Simulation summary

Q: What does HSE06+D3(BJ) give for monoclinic ordered AlTe0.25S0.75 [Cm]?
A: The atomic volume is 23.3 Å³/atom.

Task: estimate the GGA-PBEsol result for GaB4AsP3Sb [P1].
Answer: harmonic mean of the directional hole effective masses 0.316 m_e, modulus of rigidity (Hill average) 106.6 GPa, Hill-averaged Young's modulus 250.8 GPa, highest Γ-point phonon frequency of the simulation cell 736.0 cm-1, GaB4P4Sb–GaB4As4Sb mixing energy (I-4 endmembers as reference) 1.719 meV per atom and ν_H 0.177

Task: estimate the HISS result for cubic MoLiNa2F6 [Fm-3m].
Answer: m_e* 0.61 m_e

Q: What does rev-vdW-DF2 give for trigonal diphosphorus triselenide [P-3m1]?
A: The calculated E_g^dir is 0.268 eV.

Q: What does r²SCAN give for Zr3Au [P4/mmm]?
A: The atomic volume is 21.6 Å³/atom.
In the lab, Zr3Au (Pm-3n) shows a volume of 20.64 Å³/atom (diffraction).

Task: estimate the r2SCAN+D3(BJ) result for cubic ordered K0.5Li0.5TaO3 [Fm-3m].
Answer: formation energy per atom -2.87 eV per atom

Task: estimate the OFR2 result for monoclinic AuKRbAs [P21/m].
Answer: atomic volume 30.1 Å³/atom

Task: estimate the vdW-DF3-opt2 result for trigonal MoTiSSe3 [P3m1] (biaxially strained by +1.6% in the (0001) plane).
Answer: electronic DOS in a window of about ±0.2 eV centered on the Fermi energy 0.395 states/eV per atom, E_strained − E_unstrained 6.101 meV per atom and ⟨σ_∥⟩ (tension positive) 2.940 GPa

Task: estimate the r²SCAN result for In3GaAs2Sb2 [C2/m] (remark: without LO-TO splitting).
Answer: highest phonon wavenumber at q = 0 (without LO–TO splitting) 162 cm-1

Q: What does rigid-ion Morse (force field) give for zinc orthosilicate-III?
A: The atomic volume is 12.1 Å³/atom.
In experiments on Zn2SiO4 (R-3), the volume is 12.42 Å³/atom (diffraction).

Q: What does PET-MAD-S 1.6 (machine-learned potential) give for Ti3Mo3PdAl [R3]?
A: The B_0 is 171 GPa.

Task: estimate the r²SCAN result for cubic CuPdIrTi [F-43m].
Answer: lattice parameter a 6.067 Å, ρ_calc 12.20 g cm⁻³ and average distance from each atom to its closest neighbor 2.627 Å